Computed values

tetragonal Mn3Ga was studied in DFT-PBE, where its D(E) averaged from about 0.2 eV below to about 0.2 eV above EF equals 0.788 states/eV per atom, its mean Fermi speed equals 2.893 10⁵ m/s, its spin polarization ratio near the Fermi energy equals -53.56 % and its max. atomic spin moment ms equals 2.835 Bohr magnetons. In the lab, Mn3Ga (I4/mmm) shows an ordered moment of 2 μB (powder, for Mn, neutron diffraction).
PbSiSb2 (space group R3m, rhombohedral) was studied in rVV10, where its D(E) averaged from about 0.2 eV below to about 0.2 eV above EF equals 0.310 states/eV per atom and its mean Fermi speed equals 4.685 10⁵ m/s.
Co3Pd (space group Pmm2) was studied in WC, where its D(E) averaged from about 0.2 eV below to about 0.2 eV above EF equals 0.774 states/eV per atom, its mean Fermi speed equals 3.226 10⁵ m/s, its spin polarization ratio near the Fermi energy equals -62.15 % and its max. atomic spin moment ms equals 1.755 Bohr magnetons.
Within WC, AlB2-type VB2 (space group P6/mmm, hexagonal) is found to have a D(E) averaged from about 0.2 eV below to about 0.2 eV above EF of 0.403 states/eV per atom and a mean Fermi speed of 4.947 10⁵ m/s.
VCr3B3C (space group Amm2, orthorhombic) ((001) biaxial strain, ε∥ = +1.6%, ε⊥ = 0) was studied in PW91, where its D(E) averaged from about 0.2 eV below to about 0.2 eV above EF equals 0.691 states/eV per atom.
Within DFT-r2SCAN, Ba4BiSb (barium bismuth antimonide) (space group I4mm, tetragonal) ((001)-plane biaxial strain: -3%) (remark: doubtful) is found to have a D(E) averaged from about 0.2 eV below to about 0.2 eV above EF of 0.461 states/eV per atom.
NiPtGeSi (space group Pmn21) was studied in LAK, where its D(E) averaged from about 0.2 eV below to about 0.2 eV above EF equals 0.273 states/eV per atom.
BiTe (space group Fm-3m) was studied in LAK, where its D(E) averaged from about 0.2 eV below to about 0.2 eV above EF equals 0.830 states/eV per atom and its mean Fermi speed equals 11.75 10⁵ m/s.
NbZrV2Si4 (space group Pmm2) (at 12 GPa) was studied in DFT-PBE, where its D(E) averaged from about 0.2 eV below to about 0.2 eV above EF equals 0.668 states/eV per atom.
Within SCAN, TiVGe4 (space group F222) is found to have a D(E) averaged from about 0.2 eV below to about 0.2 eV above EF of 0.441 states/eV per atom.
Within DFT-PBEsol, CoAuCu2Sn4 intermetallic (space group P2/m, monoclinic) ((001)-plane biaxial strain: -1%) is found to have a D(E) averaged from about 0.2 eV below to about 0.2 eV above EF of 0.493 states/eV per atom, a ΔE vs. the undeformed cell of 2.025 meV per atom and a direction-averaged in-plane stress σip (positive for tension) of -1.502 GPa.
Within DFT-PBE, CaCu5-type LaNi5 (space group P6/mmm) (+1.6% biaxial strain in the (0001) plane) is found to have a D(E) averaged from about 0.2 eV below to about 0.2 eV above EF of 1.020 states/eV per atom, a spin polarization ratio near the Fermi energy of -26.11 % and a max. atomic spin moment ms of 0.310 Bohr magnetons.
Within DFT-r2SCAN, ZrWC2 (zirconium tungsten carbide) (space group P-6m2, hexagonal) is found to have a D(E) averaged from about 0.2 eV below to about 0.2 eV above EF of 0.577 states/eV per atom, a mean Fermi speed of 3.064 10⁵ m/s, a shear modulus (VRH average) of 130.9 GPa, a Hill-averaged Young's modulus of 339.0 GPa, a C11 of 487.0 GPa and a C12 of 160.1 GPa.
Hf2ZrTiSi4 (hafnium zirconium titanium silicide) (space group Pm, monoclinic) ((001)-plane biaxial strain: +4.5%) was studied in DFT (LDA), where its D(E) averaged from about 0.2 eV below to about 0.2 eV above EF equals 0.310 states/eV per atom.
Within DFT-PBEsol, La2MnTiS6 (lanthanum manganese titanium sulfide) (space group Fm-3m, cubic) is found to have a D(E) averaged from about 0.2 eV below to about 0.2 eV above EF of 0.428 states/eV per atom, a spin polarization ratio near the Fermi energy of -18.02 % and a max. atomic spin moment ms of 2.692 Bohr magnetons.
Within RPBE, YPt2Ga2 (space group I4/mmm) (-3% biaxial strain in the (110) plane) is found to have a D(E) averaged from about 0.2 eV below to about 0.2 eV above EF of 0.480 states/eV per atom.
AgCu2Al3 (space group P4/mmm) was studied in DFT-PBE, where its D(E) averaged from about 0.2 eV below to about 0.2 eV above EF equals 0.321 states/eV per atom.
Within vdW-DF-C09, Sr2ZrNbO6 (strontium zirconium niobium oxide) (space group Pmm2, orthorhombic) is found to have a D(E) averaged from about 0.2 eV below to about 0.2 eV above EF of 0.209 states/eV per atom.
Within DFT-PBE, Ru2IrNi intermetallic (space group Pmm2, orthorhombic) (under uniaxial strain of +1.5% in the [100] direction) is found to have a D(E) averaged from about 0.2 eV below to about 0.2 eV above EF of 1.250 states/eV per atom, a mean Fermi speed of 2.992 10⁵ m/s, a ΔE vs. the undeformed cell of 3.051 meV per atom and an applied uniaxial stress (σ > 0 for tension) of 5.366 GPa.
Within DFT-r2SCAN, NaAgO4 (sodium silver oxide) (space group P2/m, monoclinic) (remark: doubtful: the average over energy may be far from the value at the Fermi level itself, and can even change the other way) is found to have a D(E) averaged from about 0.2 eV below to about 0.2 eV above EF of 0.605 states/eV per atom.
Within DFT (LDA), Pt4AgLiIn2 intermetallic (space group P4/mmm, tetragonal) (at the lattice parameters of Pt4AgCuIn2) is found to have a D(E) averaged from about 0.2 eV below to about 0.2 eV above EF of 0.265 states/eV per atom.
Within DFT-r2SCAN, rock-salt TiN (space group Fm-3m) is found to have a D(E) averaged from about 0.2 eV below to about 0.2 eV above EF of 0.411 states/eV per atom and a mean Fermi speed of 7.251 10⁵ m/s.
AgCuSn intermetallic (space group P3m1, trigonal) (at the lattice parameters of AgCuAl) was studied in DFT (LDA), where its D(E) averaged from about 0.2 eV below to about 0.2 eV above EF equals 0.231 states/eV per atom.
Within LAK, HfTiNb2N4 (hafnium titanium niobium nitride) (space group P2/m, monoclinic) ((001)-plane biaxial strain: +1.5%) is found to have a D(E) averaged from about 0.2 eV below to about 0.2 eV above EF of 0.408 states/eV per atom, a ΔE vs. the undeformed cell of 6.876 meV per atom and a direction-averaged in-plane stress σip (positive for tension) of 6.524 GPa.